DFT results

We ran DFT (r2SCAN) on Cu₄PSe₄I [I4̄, tetragonal] and found that its mean atomic volume is 21.6 A^3/atom. We ran r2SCAN+rVV10 on SbAsTe3 [P3c1] (no spin) and found that its density ρ is 6.06 g cm⁻³ and its E_coh is 2.71 eV atom⁻¹. When TmAgSe₂ [P4̄2₁m, tetragonal] is calculated with derived from a search for surface states (r2SCAN) (remark: may differ on a face or cut of like energy; 4f levels left out), the bulk bandgap retention at the surface with a semilocal functional is 100 %. When AuNb₂S₄ [R3̄m, rhombohedral] is calculated with r2SCAN+rVV10, the ΔHf is -1.08 eV atom⁻¹. We ran vdW-DF-cx on Ba₂Cu [R3m, rhombohedral] and found that its density ρ is 4.43 g cm⁻³, its E_compound − E_competing phases is 145 meV/atom and its total density of states (TDOS) at EF is 1.34 per eV per atom. We ran RPBE on a Ni₁₁Pt₂₀Cu₄Au₄Zn₃(100) slab [Cmmm, orthorhombic] (slab: large) and found that its DFT (RPBE) adsorption energy for O* is 2.98 eV, its adsorption energy of OOH calculated with the RPBE functional is 4.61 eV and its RPBE adsorption energy difference ΔE_O − ΔE_OOH is -1.63 eV. We ran HSE06+D3 on Sn₃WTeSe₄ [Pc, monoclinic] and found that its calculated band gap is 1.23 eV. We ran DFT (r2SCAN) on RbKPdTeO₅ [P1̄, triclinic] and found that its ΔHf is -1.34 eV atom⁻¹. We ran PET-MAD corrected by r2SCAN, by classical dynamics on CuThNS [R-3m] (element: Cu, temperature: 600, vacancies: 4) and found that its base-10 logarithm of the copper tracer diffusivity D* (or its upper bound) at 600 K and 4% vacancies on the Cu sublattice, by MD using a DFT-corrected machine-learning potential is -6.47 cm²/s, its log10 partial ionic conductivity of copper at 600 K with 4% of Cu sites unoccupied (DFT-corrected force-field MD, value or upper bound) is -1.43 S/cm and its Arrhenius barrier E_act for Cu diffusion at a vacancy fraction of 4% on Cu sites, by MD with a DFT-corrected force field is 0.33 eV. We ran DFT (r2SCAN) on Rh₃Sn [Pm3̄m, cubic] and found that its mean atomic volume is 15.1 A^3/atom. We ran hybrid DFT (HSE06) on Rb₄AsBr₃ [P2₁, monoclinic] and found that its calculated smallest direct gap is 1.48 eV. We ran evGW0 on FeSi-type RuSi [P213] and found that its calculated band gap is 0.48 eV. In experiments on it, the band gap is 0.26 eV (electrical transport). When K₂Si₂O₅ [Ibam, orthorhombic] is calculated with DFT (r2SCAN), the mean atomic volume is 16.5 A^3/atom. As measured, K2Si2O5 (Cc) has a volume of 15.15 Å³/atom (150 K, diffraction). We ran r2SCAN+rVV10 on CsAg₂VSe₄ [Ama2, orthorhombic] and found that its mean atomic volume is 29.1 A^3/atom. When Ca₂NF [Pnma, orthorhombic] is calculated with revTPSS, the mean atomic volume is 15.4 A^3/atom. We ran DFT (r2SCAN) on Ti₃NbB₄ [Amm2, orthorhombic] and found that its total magnetic moment per atom is 0.00 μB per atom. When Y₃InAs₂Te₂ [R3̄m, rhombohedral] is calculated with DFT (r2SCAN), the area-averaged γ of the equilibrium crystal shape (ECS) is 0.22 J m⁻², the area fraction of the dominant facet family in the Wulff shape is 71 %, the flatness of the Wulff construction is 5.03, the particle elongation (Gibbs–Wulff construction) is 1, the Wulff shape sphericity Ψ is 0.60 and the E_f of a 5 nm nanoparticle is -1.374 eV atom⁻¹. We ran r2SCAN+U on ZnMnTeO₆ [P4₂nm, tetragonal] and found that its compression modulus is 201 GPa. When the (103) surface of Mg2ZnBeSe4 [I-4] is calculated with DFT (r2SCAN), the E_surf is 0.59 J m⁻². When NiHfS2 [P21/m] is calculated with DFT (r2SCAN), the mean atomic volume is 16.9 A^3/atom. We ran hybrid DFT (HSE06) on CoReO₄ [C2/m, monoclinic] and found that its total magnetic moment per atom is 0.00 μB per atom. We ran hybrid DFT (HSE06) on KLaF4 [I41/amd] and found that its calculated band gap is 9.24 eV. We ran DFT-LDA on Ti₄Ta₃Hg₂B₁₂ [P3̄m1, trigonal] and found that its mean atomic volume is 9.9 A^3/atom. We ran DFT (r2SCAN) on chalcopyrite-type CuPN₂ and found that its compression modulus is 222 GPa.